Calculated properties

InPdY in F$\bar{4}$3m by LDA → formation enthalpy -0.70 eV/atom
Pd3ZnO4 in Pm-3n by GGA-PBE → formation enthalpy -0.53 eV/atom
In$_{5}$P$_{4}$As in R3m by GGA-PBEsol → formation enthalpy -0.20 eV/atom
NiLi$_{2}$As$_{2}$ in Cmcm by LDA → formation enthalpy -0.44 eV/atom
In$_{6}$P$_{5}$Sb in Cm by PET-OMAD-S (machine-learned potential) → formation enthalpy -0.16 eV/atom
In$_{3}$Au$_{2}$Pd in R3m by RPBE (remark: doubtful: it includes the strain energy of another functional's geometry) → formation enthalpy -0.11 eV/atom
HfZrCN in R3m by WC (remark: doubtful: it includes the strain energy of another functional's geometry) → formation enthalpy -1.50 eV/atom
Ge3Sn in P63mc by r²SCAN → formation enthalpy 0.06 eV/atom
Mn5Cr6VO16 in P1 by PBE+U → formation enthalpy -2.27 eV/atom
ZrNb3Si4 in Pmm2 by GGA-PBEsol → formation enthalpy -0.45 eV/atom
Mo$_{2}$W$_{2}$TaHf in Imm2 by LDA (remark: doubtful: it includes the strain energy of another functional's geometry) → formation enthalpy -0.05 eV/atom
CrWN$_{2}$ in P$\bar{3}$m1 by SevenNet-0 (machine-learned potential) → formation enthalpy -0.43 eV/atom
PdRuGe in P4/nmm by LDA (remark: doubtful: it includes the strain energy of another functional's geometry) → formation enthalpy -0.10 eV/atom
AlAg$_{3}$ in I4/mmm by GGA-PBE → formation enthalpy -0.06 eV/atom
CsCl-type indium monoselenide in Pm$\bar{3}$m by GGA-PBE → formation enthalpy -0.20 eV/atom [expt.: InSe (R3m): formation enthalpy -118 kJ/mol (at 298 K)]
SnZn$_{2}$Hg in F$\bar{4}$3m by MACE-MPA-0 (machine-learned potential) → formation enthalpy 0.19 eV/atom